DFT results

We ran r2SCAN on the point defect Sn(Sb) (site 2 of 2) in ordered AlAs0.4Sb0.6 in Cm (sublattice concentration 1/9) and found that its lattice parameter a is 7.280 Å, its cell length b is 21.27 Å, its lattice parameter c is 4.205 Å, its average bond length at the dopant site (4 nearest neighbors) is 2.635 Å and its change in average atomic volume is 0.061 %. We ran PBEsol on the point defect Ca(Yb) in YbCr2Si2 in I4/mmm (sublattice concentration 1/5) and found that its lattice parameter a is 3.731 Å, its lattice parameter c is 10.83 Å, its average bond length at the dopant site (8 nearest neighbors) is 2.927 Å and its change in average atomic volume is 0.874 %. When Ni substituting for Ge in α-cristobalite GeO2 in P41212 (1 in 8) is calculated with HSE06, the lattice parameter a is 5.114 Å, the lattice parameter c is 7.176 Å, the average bond length at the dopant site (4 nearest neighbors) is 1.773 Å and the change in average atomic volume is 0.200 %. In the lab, Hf3Ge2 (P4/mbm) shows a = 7.06, c = 3.72 Å (U3Si2 type). We ran r2SCAN on Hf3Ge2 in P4/mbm and found that its lattice parameter a is 7.115 Å, its lattice parameter c is 3.702 Å, its theoretical density is 12.06 g cm⁻³, its average nearest-neighbor distance is 2.701 Å and its minimum interatomic distance is 2.630 Å. We ran r2SCAN on the point defect B(N) (site 3 of 3) in Sc4HfN5 in Immm (doped with 20% boron) and found that its lattice parameter a is 3.200 Å, its cell length b is 4.576 Å, its lattice parameter c is 16.46 Å, its average bond length at the dopant site (6 nearest neighbors) is 2.353 Å and its change in average atomic volume is 5.820 %. We ran r2SCAN on the point defect S(N) in SrTaNO2 in P4mm (sublattice concentration 1/6) and found that its lattice parameter a is 3.972 Å, its lattice parameter c is 4.461 Å, its ⟨dNN⟩ at the dopant site is 2.453 Å and its change in average atomic volume is 4.355 %. We ran r2SCAN on the point defect Sc(Ta) (next to 4 Nb and 4 Ta) in ordered Ta0.6Nb0.4 in I4/mmm (sublattice concentration 1/15) and found that its lattice parameter a is 3.318 Å, its lattice parameter c is 16.52 Å, its average bond length at the dopant site (8 nearest neighbors) is 2.935 Å and its change in average atomic volume is 0.845 %. Experiment gives LiO (P63/mmc) a = 3.164, c = 7.724 Å (diffraction). We ran r2SCAN on hexagonal lithium peroxide in P63/mmc and found that its lattice parameter a is 3.105 Å and its lattice parameter c is 7.580 Å. When MoIr5Al4 in P4/mmm is calculated with r2SCAN, the lattice parameter a is 2.916 Å, the lattice parameter c is 16.08 Å, the theoretical density is 14.15 g cm⁻³, the average nearest-neighbor distance is 2.589 Å and the minimum interatomic distance is 2.562 Å. When Rh2Sn3 in P63/mmc is calculated with r2SCAN, the lattice parameter a is 4.189 Å, the lattice parameter c is 13.43 Å, the theoretical density is 9.145 g cm⁻³, the average nearest-neighbor distance is 2.672 Å and the minimum interatomic distance is 2.642 Å. When Fe2NiP in P1 is calculated with r2SCAN, the lattice parameter a is 4.402 Å, the cell length b is 6.725 Å and the lattice parameter c is 6.725 Å. We ran r2SCAN on the point defect Cu(Co) (16-fold site) in ZrCo5 in F-43m (sublattice concentration 1/20) and found that its lattice parameter a is 6.720 Å, its average bond length at the dopant site (16 nearest neighbors) is 2.822 Å and its change in average atomic volume is 0.147 %.